rVV10 predicts that C$_{4}$H$_{6}$N$_{2}$S$_{2}$Sn (Pmmn, #59) has a formation energy of -0.06 eV/atom.

r²SCAN gives MgTi$_{2}$O$_{4}$ (Cmcm, #63) (remark: doubtful: the average over energy may be far from the value at the Fermi level itself, and can even change the other way) a density of states within about 0.4 eV of the Fermi level of 0.427 states/eV per atom.

PET-MAD-S 1.6 (machine-learned potential) gives Ta$_{2}$W$_{3}$Mo$_{2}$ (R$\bar{3}$m, #166) (remark: without LO-TO splitting) a highest zone-center phonon of 217 cm-1.

r²SCAN gives Pb$_{4}$Bi$_{4}$Se$_{5}$Te$_{5}$ (Pm, #6) an electron effective mass of 0.23 m_e.

As measured, unstrained CuCrO2 (R-3m) has an ordered moment of 2.8 μB (single crystal, for Cr, 5 K, neutron diffraction). GGA-PBEsol gives CuCrO2 (P63/mmc) (+1.5% biaxial strain in the (0001) plane, other dimensions held) a largest spin moment on one atom of 2.836 μB, a magnetocrystalline anisotropy (positive for an easy axis) of 0.013 meV/atom, a magnetocrystalline anisotropy per volume (positive for an easy axis) of 0.190 MJ/m³, an orbital moment of the most magnetic element of -0.031 μB, an energy relative to the unstrained cell of 4.478 meV/atom and a mean in-plane stress, positive in tension of 4.748 GPa.

GGA-PBEsol predicts that HfZr$_{2}$O$_{6}$ (P$\bar{3}$m1, #164) has a calculated band gap of 3.40 eV.

When SnS2 (P-3m1) at ambient pressure is measured, the refractive index is 2.85 (at 589 nm, middle principal value). DFT-LDA gives 4H-tin disulfide (under 8 GPa pressure) an onset of strong absorption (10 per μm) of 1.980 eV, a reflectance at 589 nm of 41.50 %, a refractive index at 589 nm of 4.495, an extinction coefficient at 589 nm of 0.732, a refractive index at 193 nm of 1.876 and an extinction coefficient at 193 nm of 2.773.

HSE predicts that Hg3Zn3S2Se4 (P3m1) has a formation energy of -0.55 eV/atom.

r2SCAN+D3(BJ) predicts that Ga$_{5}$Al$_{3}$TeSe$_{7}$ (P3m1, #156) has a volume of 25.3 Å³/atom.

r²SCAN gives PdCo$_{2}$PtSn$_{2}$ (P3m1, #156) (in the unit cell of PdCo$_{2}$PtGe$_{2}$) a mean distance to the nearest neighbour of 2.463 Å and a mean distance from the Sn site to its first shell of neighbours of 2.460 Å.

PET-MAD-S 1.6 (machine-learned potential) predicts that K$_{4}$Na$_{2}$AsBi (P$\bar{6}$m2, #187) has a shear modulus (Hill average) of 9.92 GPa, a Young's modulus (Hill average) of 24.09 GPa, an elastic constant C11 of 29.79 GPa, an elastic constant C12 of 8.75 GPa, an elastic constant C13 of 6.48 GPa and an elastic constant C33 of 24.46 GPa.

PBEsol+D3(BJ) predicts that GaAlPAs (P3m1) (+3% biaxial strain in the (0001) plane) has a hole mass (harmonic mean over directions) of 0.204 m_e, an energy relative to the unstrained cell of 20.63 meV/atom and a mean in-plane stress, positive in tension of 5.048 GPa.